At the PBEsol+U level, GdSn3 (Pm-3m) (remark: not the ground state) shows a density of states within about 0.2 eV of the Fermi level of 0.573 states/eV per atom, a mean Fermi velocity of 7.090 10⁵ m/s and a largest spin moment on one atom of 7.105 μB.
According to PBEsol, tetragonal Zn2TiO4 ((001) in-plane biaxial strain of +1.5%) has an energy relative to the unstrained cell of 2.564 meV/atom and a mean in-plane stress, positive in tension of 2.680 GPa.
At the MACE-MPA-0+D3(BJ) (machine-learned potential) level, ilmenite-type ZnSiO3 (R-3) (+3.6% uniaxial strain along [0001]) shows a volume of 9.3 Å³/atom. Experimentally, unstrained ZnSiO3 (C2/c) has a volume of 11.05 Å³/atom (diffraction).
At the r2SCAN level, MnPt6Ni (P4/mmm) shows a net moment of 0.80 μB/atom.
At the r2SCAN level, Ag3Ga2InSeS5 (P1) shows a hole mass (harmonic mean over directions) of 0.447 m_e.
At the MACE-MPA-0 (machine-learned potential) level, Al2B6N5P3 (P3m1) shows an energy of formation of -0.51 eV/atom.
According to BLYP, Ti4C3O (Cmmm) has a calculated band gap of 0.00 eV.
According to HSE06, ordered InP0.25Sb0.75 (I-42m) has a volume of 32.4 Å³/atom.
According to PET-OMat-S (machine-learned potential), Co6InSb (P4/mmm) has an energy of formation of 0.18 eV/atom.
At the SevenNet-l3i5 (machine-learned potential) level, Ba6IrO (P-31m) shows a lowest optical phonon at the zone centre (negative if imaginary) of 10.20 cm⁻¹.
According to HSE06, Li4CuBr5 (R3m) (-1% uniaxial strain along [11-20]) has a calculated band gap of 3.36 eV.
According to PBEsol, Al2SiO5 (Pnnm) has an onset of strong absorption (10 per μm) of 6.857 eV, a reflectance at 589 nm of 6.855 %, a refractive index at 589 nm of 1.709, an extinction coefficient at 589 nm of 0.000, a refractive index at 193 nm of 1.971 and an extinction coefficient at 193 nm of 0.105. When it is measured, the refractive index is 1.639 (andalusite, at 589 nm, mean over directions).
At the rev-vdW-DF2 level, Ba2N (R-3m) shows a lowest optical phonon at the zone centre (negative if imaginary) of 63.17 cm⁻¹.
According to r2SCAN, TmZnSn (P63/mmc) (on the lattice of TmZnAl) (remark: doubtful: the run may have ended in a false, metastable or unconverged electronic or spin state) has a density of states within about 0.2 eV of the Fermi level of 2.678 states/eV per atom, a spin polarisation near the Fermi level of -85.92 % and a largest spin moment on one atom of 1.543 μB.
According to r2SCAN, Gd2Au2In (P4/mbm) has an elastic Debye temperature of 207.1 K.
According to HSE06, Sb4N6Se (Pnnm) has an elastic Debye temperature of 244.1 K.
At the rev-vdW-DF2 level, PdTeI2 (P2_1/m) (under +1.5% shear between [100] and [010]) (remark: doubtful: this method may have relaxed the cell to another structure than the given one) shows a calculated band gap of 0.00 eV.
According to r2SCAN, Fe3Au5CoNi (Pm) has a net moment of 1.19 μB/atom.
According to PBEsol+DMFT, CoNi6Sb (P4/mmm) has a largest lasting moment of a d shell in the paramagnet of 1.525 μB and a largest instantaneous moment of a d shell of 1.841 μB.
According to r2SCAN, Ni7Sn (P-6m2) has a net moment of 0.45 μB/atom.
At the PBEsol level, MnRu2Li (R-3m) (at 12 GPa) shows a volume of 11.3 Å³/atom.
According to PET-OMat-S (machine-learned potential), D022 TaAl3 (remark: without LO-TO splitting) has a top optical phonon of 349 cm-1.
According to r2SCAN, TiV3W8 (P-4m2) has a density of states within about 0.4 eV of the Fermi level of 0.811 states/eV per atom, a spin polarisation near the Fermi level of 39.60 % and a largest spin moment on one atom of 1.259 μB.
According to PBEsol, ordered In0.6Al0.4P (R3m) ((11-20) in-plane biaxial strain of -1%) has a volume of 23.1 Å³/atom.
According to evGW@r2SCAN, BaSnF6 (Fm-3m) ((111) in-plane biaxial strain of -0.8%) has a calculated band gap of 11.85 eV.
At the BEEF-vdW level, InSb3STe5 (Cm) shows a calculated band gap of 0.34 eV.
At the HSE06 level, Sn2HfCl8 (C2/m) shows a calculated band gap of 3.80 eV.
At the HSE06 level, Ca4H6BrCl (C2/m) shows a calculated band gap of 2.63 eV.
According to HSEsol, MgPt2Ni (P4/mmm) (no spin) has a density of states within about 0.4 eV of the Fermi level of 0.697 states/eV per atom.
According to r2SCAN+D3(BJ), ZrPtS4 (P2/m) ((100) in-plane biaxial strain of +2%) has a longest distance from Zr to its first shell of neighbours of 2.573 Å and a strain normal to the (100) plane of -1.712 %.
At the PBEsol+DMFT level, MnAg2Sn (Fm-3m) (on the lattice of MnPd2Sn) shows a largest lasting moment of a d shell in the paramagnet of 3.629 μB and a largest instantaneous moment of a d shell of 3.724 μB.
According to M11, rock-salt MgTe has a calculated smallest direct gap of 7.810 eV and a median energy of the optical transitions of 10.38 eV. As measured, MgTe (F-43m) has a band gap of 3.67 eV (2 K).